Calculations on GeHfIn2O7 (Cm, No. 8) with HSE06@PBE yield a computed lowest direct band-gap energy E_dir of 4.137 eV. With PET-OMat-S+D3(BJ) (machine-learned potential), we obtain for GaInTe2 (P-3m1, No. 164) (remark: without LO-TO splitting) a top zone-centre optical mode of 240 cm^-1. Calculations on Pt3SSe5 (P3m1, No. 156) with DFT (r2SCAN) yield a computed band-gap energy of 0.00 eV. Calculations on Mg2SSe (R3m, No. 160) with MACE-MPA-0 (machine-learned potential) (remark: without LO-TO splitting) yield a top zone-centre optical mode of 316 cm^-1. With DFT-PBEsol, we obtain for Mg2PbTe6Zn3 (P3m1, No. 156) (using the Mg2HgZn3Te6 cell parameters) a mean nearest-neighbour (NN) spacing of 2.669 Å and a mean distance between the lead site and the 4 closest atoms of 3.038 Å. With MACE-MPA-0 (machine-learned potential), we obtain for NaBiO2 (C2/c) (-0.75% uniaxial strain along [001]) a volume of 15.9 A^3/atom. Experiment gives unstrained NaBiO2 (C2/c) a volume of 15.60 Å³/atom (diffraction). With DFT (LDA), we obtain for Co (Fm-3m, No. 225) a speed of sound (longitudinal, polycrystalline) of 6.640 km s⁻¹, a polycrystalline transverse sound velocity of 3.572 km s⁻¹ and an elastic Debye temperature θD of 550.5 K. Experiment gives Co (Fm-3m) a Debye temperature of 410 K (cubic). Experiment gives Co (P63/mmc) a longitudinal speed of sound of 5.88 km/s (293 K). Experiment gives Co (hcp, P63/mmc) a transverse speed of sound of 3037 m/s (polycrystal). With HSE06@PBE, we obtain for HfSe4Sn (P-3m1, No. 164) (-1.6% isotropic strain within the (0001) plane) a computed band-gap energy of 0.87 eV. With DFT (r2SCAN), we obtain for rock-salt BrTl (Fm-3m, No. 225) (using the TlI cell parameters) an electron band mass of 0.39 mₑ. In experiments on unstrained BrTl (Pm-3m), the electron mass is 0.52 m_e (polaron mass, low temperature, cyclotron resonance). Calculations on CaGaGeH (P3m1, No. 156) with DFT (r2SCAN) yield an electron band mass of 0.27 mₑ. Calculations on As3Ga2In4Sb3 (Cm, No. 8) with PET-MAD-S 1.6 (machine-learned potential) yield a K0 of 50 GPa. With MACE-MPA-0 (machine-learned potential), we obtain for HfZrNb2O8 (Pm) (-0.75% uniaxial strain along [001]) an energy relative to the unstrained structure of 0.180 meV/atom and a uniaxial tensile stress (negative in compression) of -0.683 GPa. Calculations on Li4GeCS6 (Cm) with DFT-PBE yield a lowest zone-centre optic mode frequency (negative when imaginary) of 54.10 cm^-1. With SevenNet-l3i5 (machine-learned potential), we obtain for Co5Ti3 (Im-3m, No. 229) a volume of 12.3 A^3/atom. Calculations on Al2FeO6Ru (R3, No. 146) (+0.75% isotropic strain within the (0001) plane) with DFT-PBEsol (remark: doubtful) yield an average DOS within approximately ±0.2 eV of the Fermi level of 0.756 states/eV per atom, a spin polarisation near the Fermi level of -6.02 %, a maximum spin magnetic moment on a single atom of 3.465 μ_B, an energy relative to the unstrained structure of 1.123 meV/atom and a mean in-plane normal stress in the tension-positive convention of 2.907 GPa. With rVV10, we obtain for O2W (P63/mmc, No. 194) a K0 of 112 GPa.